{"compound": "Sn3ZnO4", "space_group": "Amm2", "method": "MACE-MPA-0+D3(BJ) (machine-learned potential)", "bulk modulus [GPa]": 39}
{"compound": "TiW3", "space_group": "P4/mmm", "method": "DFT-HSE06", "lowest ω_opt(Γ) (< 0 if imaginary) [cm⁻¹]": 146.2}
{"compound": "Al2In2NPAs2", "space_group": "Amm2", "method": "DFT-HSE06", "theoretical electronic band gap [eV]": 0.0}
{"compound": "BaP", "space_group": "C2/m", "method": "DFT-HSE06", "remark": "doubtful: it includes the strain energy of another functional's geometry", "formation energy from the elements [eV per atom]": -1.1}
{"compound": "TiSnPtS6", "space_group": "R3", "system": "(0001) biaxial strain, ε = -1.2%", "method": "r2SCAN+D3(BJ)", "theoretical electronic band gap [eV]": 1.0}
{"compound": "SrAlInSnO6", "space_group": "R3", "system": "-2% biaxial strain in the (11-20) plane", "method": "DFT-PBEsol", "ε(0)": 9}
{"compound": "GaAlN2", "space_group": "R3m", "system": "(0001) biaxial strain, ε = +2%", "method": "SCAN", "volume [Å³ per atom]": 11}
{"compound": "BaSrCa2O2S2", "space_group": "P3m1", "method": "DFT-r2SCAN", "remark": "without LO-TO splitting", "ω_max(Γ) [cm⁻¹]": 556}
{"compound": "NiPt", "space_group": "P4/mmm", "system": "using the RuPt cell parameters", "method": "DFT (LDA)", "DOS near E_F (about ±0.2 eV) [states/eV per atom]": 1.714, "Fermi velocity averaged over the Fermi surface [10⁵ m/s]": 2.959, "electron spin polarization in an energy window around E_F [%]": -57.07, "maximum local spin moment [μ_B]": 0.742, "experimental value": "unstrained Ni0.5Pt0.5 (alloy, Fm-3m): ordered moment = 0.28 μB (for Ni, magnetic diffuse neutron scattering)"}
{"compound": "MgCdZn5Se7", "space_group": "R3m", "method": "DFT-PBEsol", "remark": "without LO-TO splitting", "ω_max(Γ) [cm⁻¹]": 324}
{"compound": "Sr3InO", "space_group": "Pm-3m", "method": "revTPSS", "DOS near E_F (about ±0.2 eV) [states/eV per atom]": 0.935}
{"compound": "InAl4PAs4", "space_group": "R3m", "system": "+1% biaxial strain in the (0001) plane", "method": "DFT-r2SCAN", "perpendicular strain ε_⊥ along the (0001) normal [%]": -0.494}